[GGA-PBE] ZrTa3C4 (C2/m): density of electronic states g(E) within roughly 0.4 eV on either side of the Fermi level = 0.288 states/eV per atom
[PET-OMAD-S (machine-learned potential)] Ga2AlP2As (I-4m2): ΔH_f = -0.4 eV atom⁻¹
[GGA-PBEsol] Mo2WNbTa2 (Cmm2), ε_biax = -0.5% in the (100) plane: density of electronic states g(E) within roughly 0.2 eV on either side of the Fermi level = 0.656 states/eV per atom, elastic strain energy = 1.076 meV/atom, ⟨σ_∥⟩ (tension positive) = -2.083 GPa
[HSE] Sn2Si3Ge5 (I-4m2), -2.4% biaxial strain in the (001) plane (remark: doubtful: the step to a band edge, which was taken from another method's bands, may not hold here): calculated energy band gap = 0.7 eV
[PBE+D3(BJ)] alpha-Bi2SeO5, ε_biax = +1.6% in the (001) plane: a = 11.57 Å, lattice constant b = 16.68 Å, length of lattice vector c = 5.479 Å, density = 7.248 g/cm³, mean NN distance = 1.955 Å, shortest center-to-vertex distance in the Se coordination polyhedron = 1.711 Å [measured: Bi2SeO5 (Aem2): a = 11.425, b = 16.244, c = 5.487 Å (293 K, diffraction, on the paper's own axes)]
[r²SCAN] MoW3S7Te, sheet, biaxially strained in plane by -2.4%: calculated energy band gap = 1.8 eV
[GGA-PBE] GeGa (I-4m2): average volume per atom = 19 Å³/atom
[PET-OMat-S (machine-learned potential)] SnGeSi2O8 (P1), +0.8% uniaxial strain along [001]: average volume per atom = 18 Å³/atom
[DFT-LDA] zinc-blende SiGe (F-43m): calculated smallest valence-to-conduction band gap at the same k-point = 2.134 eV
[r²SCAN] alpha-hafnium, uniaxial strain ∥ [11-20]: +2%: average volume per atom = 22 Å³/atom [measured: unstrained Hf (P63/mmc): volume = 22.38 Å³/atom (diffraction)]
[MACE-MPA-0 (machine-learned potential)] A15 SnZr3: average volume per atom = 22 Å³/atom [measured: volume = 22.31 Å³/atom (diffraction)]
[rSCAN] PdK2C2 (P-3m1), uniaxial strain ∥ [0001]: +2.4%: elastic strain energy = 9.348 meV/atom, uniaxial normal stress (compression negative) = 5.398 GPa
[r2SCAN+SOC] Pb3GeSi6 (R3m) (remark: doubtful: it includes the strain energy of another functional's geometry): ΔH_f = 0.3 eV atom⁻¹
[PET-OMat-S (machine-learned potential)] Zn8Cd2S8TeSe (Pm), uniaxial strain ∥ [100]: -0.75%: elastic strain energy = 0.278 meV/atom, uniaxial normal stress (compression negative) = -0.525 GPa
[GGA-PBEsol] GaSc4YN6 (Cm): average volume per atom = 12 Å³/atom
[GGA-PBE] zinc-blende gallium(III) nitride, uniaxial strain ∥ [001]: +0.8% (remark: without LO-TO splitting): highest phonon wavenumber at q = 0 (without LO–TO splitting) = 513 cm⁻¹ [measured: unstrained GaN (F-43m): highest zone-centre phonon = 552 cm⁻¹]